First-principles data

compound	symmetry	experiment	functional	result
orthorhombic In6Pt2PrLaMg2	Pmm2	-	MACE-MPA-0 (machine-learned potential)	G_Hill 28.11 GPa; E_VRH 74.09 GPa; Γ-point frequency of the computational cell's topmost phonon branch 316.4 cm^-1; ΔE_mix vs. Pmma MgLaPtIn3 and Pmma MgPrPtIn3 0.168 meV atom⁻¹; Poisson's ratio νH in the Hill approximation 0.318; longitudinal sound velocity vl (polycrystalline) 3.569 km s⁻¹
MgCdS2	Pmc21	-	HSE06 hybrid DFT	formation enthalpy -1.2 eV per atom
Ag2CdGeSeTe3	Cm	-	HSE06 hybrid DFT	formation enthalpy -0.3 eV per atom
tetragonal Bi2ErO4I	P4/mmm	a = 3.89, c = 9.554 Å (diffraction)	DFT (PBEsol)	lattice parameter along the a axis 3.877 Å; c-axis length 9.516 Å